BeCu2SiTeSe3 (Pm) by PBEsol+D3 → calculated band gap 0.00 eV
LiHS (Pmc21) by DD-r²SCANH → calculated band gap 6.02 eV
C10H5F5Fe (P21/m) by r²SCAN+rVV10 → calculated band gap 3.12 eV
intermetallic Ti12Cu3Ni (I4/mmm) by HSE06 → calculated band gap 0.00 eV
C4H12F4O2Te2Pb2 (P-1), at 4.5 GPa by r²SCAN+rVV10+SOC → calculated band gap 3.26 eV
Co4Mn2GeSb (P4/mmm) by HSE06 → calculated band gap 0.00 eV
ordered Nb3Al0.5Ga0.5 (Pm-3) by r2SCAN → calculated band gap 0.00 eV
CO2 (P42/mnm) by TASK → calculated band gap 1.53 eV
TaMoO5 (tantalum molybdenum oxide) (P4/nmm) by SCAN (remark: doubtful: a missing or small moment may come from starting with too little spin, or none) → calculated band gap 0.00 eV
O3-ScNaO2 by r²SCAN+rVV10 → calculated band gap 4.54 eV
intermetallic Fe3Co4 (R3) by HSE06 → calculated band gap 0.00 eV
MgHfO3 (magnesium hafnium oxide) (P4mm) by HSE06 → calculated band gap 3.51 eV
C13H9BrN2O2S (P21/c) by r²SCAN+D3(BJ) → calculated band gap 1.92 eV
InGa4AlP6 (indium gallium aluminum phosphide) (Pmm2), +3% uniaxial strain along [001] by WC → calculated band gap 1.32 eV
W3Si5C8 (P3m1) by HSE06 → calculated band gap 0.00 eV
GaAgSO (P1), P1 order with 60% unlike pairs by evGW@r²SCAN (remark: doubtful: a label or description may not fit the structure that was computed) → calculated band gap 2.11 eV
C5FeO5 (C2/c) by CAM-B3LYP → calculated band gap 8.03 eV
Ba2LaIrO6 (C2/m) by PBEsol → calculated band gap 0.00 eV
VSn2PtTe8 (P3m1) by vdW-DF2 → calculated band gap 0.00 eV
La3FeO6 (lanthanum iron oxide) (Cmc21) by HSE06 → calculated band gap 4.29 eV
Ba3ZnAs2O (P4/mmm) by HSE06 → calculated band gap 1.10 eV
intermetallic Mn2Li3Au3 (Pmmm) by r²SCAN+SOC (remark: not the ground state) → calculated band gap 0.00 eV
MoTlOCl4 (C2), +1% uniaxial strain along [001] by r²SCAN+rVV10 → calculated band gap 0.70 eV
C24H12 (P21/c) by HSE06+D3(BJ) → calculated band gap 3.06 eV [measured: C24H12 (P21/c): optical gap 2.8 eV (film, 100 nm, electron energy-loss spectroscopy)]